| Compound | Space group | Case | Functional | Remark | Net moment [μB per atom] | expt. |
|---|---|---|---|---|---|---|
| CoEu3O4 | Pm-3m | - | HSE | - | 2.77 | - |
| Al4Co2IrNi | Pmmm | biaxial ε∥ = -0.75%, (001) plane | GGA-PBE | - | 0.08 | - |
| manganese monoselenide | - | ultrathin sheet | GGA-PBE | not the ground state | 0.69 | - |
| O10Ti5V | Amm2 | biaxial ε∥ = +3%, (001) plane | GGA-PBEsol | - | 0.21 | - |
| BaCr4O8Sr | Immm | - | PBE+U | - | 0.00 | - |
| CoMo | Pm-3m | on the lattice of WMo | optB88-vdW | - | 1.20 | - |
| Co2NiRh | P3m1 | - | GGA-PBE | - | 1.18 | - |
| Fe6Ga6Y | Immm | - | LDA | - | 0.72 | Fe6Ga6Y (alloy, I4/mmm): saturation moment per atom = 0.6615 μB (magnetization) |
| Br3CuPRb4 | P-6m2 | - | RPBE | - | 0.00 | - |
| Nb3O8V | Cmmm | - | AM05 | - | 0.28 | - |
| CoLi8O6 | P6_3cm | +2% [0001] uniaxial strain, lateral dimensions fixed | GGA-PBE | doubtful | 0.07 | - |
| HfO6RuSr2 | C2/m | - | GGA-PBE | - | 0.20 | - |
| ilmenite-type nickel titanium trioxide | - | +2.4% [1-100] uniaxial strain, lateral dimensions fixed | PBE+U | - | 0.40 | unstrained NiTiO3 (R-3): saturation moment per atom = 0.446 μB (in a saturating field, 1.5 K, pulsed-field magnetisation) |
| Cr2N8Ta5W | C2/m | ferromagnetically ordered | GGA-PBE | - | 0.08 | - |
| Ni5FeSn2 | Amm2 | at 15 GPa | r²SCAN | - | 0.42 | - |
| L12 Ni3Mn | Pm-3m | - | GGA-PBE | - | 1.15 | saturation moment per atom = 1.1 μB (Cu3Au type, 0 K, ordered) |
| BaCdO4V | I4mm | - | LDA+U | - | 0.14 | - |
| Co2VSi | Fm-3m | - | r²SCAN | - | 0.75 | - |
| ferrous telluride | Cmcm | - | r²SCAN | not the ground state | 0.00 | - |
| Au2F6Mn2O | Fd-3m | - | r²SCAN | - | 0.73 | - |
| AgBiFe2O4 | P4/nmm | - | r²SCAN | - | 0.00 | - |
| cobalt monoaluminide | Pm-3m | fixed RuAl cell | LDA (VWN) | - | 0.00 | - |
| MnP-type FeP | Pnma | - | GGA-PBEsol | not the ground state | 0.18 | - |
| Ba2CoH6O6 | P2_1/c | biaxial ε∥ = +1.2%, (010) plane | GGA-PBE | - | 0.20 | - |
| CuLi4NiO4 | Aea2 | - | r²SCAN | - | 0.30 | - |
| MnS2Zn | Cm | +2% (010) biaxial strain, out-of-plane dimension fixed | LDA | - | 0.00 | - |
| Fe3Mn2Ni | P4/mmm | - | GGA-PBEsol | - | 1.50 | - |
| Mn2SSe | C222 | - | GGA-PBEsol | - | 0.00 | - |
| half-Heusler IrMnSb | - | +2.4% strain applied along the [001] axis | TPSS | - | 1.02 | unstrained IrMnSb (C1_b half-Heusler, F-43m): saturation moment per atom = 1.27 μB |
| ReS4W | P-6m2 | at p = 4.5 GPa | r2SCAN+rVV10 | - | 0.12 | - |
| MoOS | F-43m | [001]–[110] shear strain: +3.6% | LDA | - | 0.66 | - |
| O4VZr | P-4m2 | - | GGA-PBEsol | - | 0.17 | - |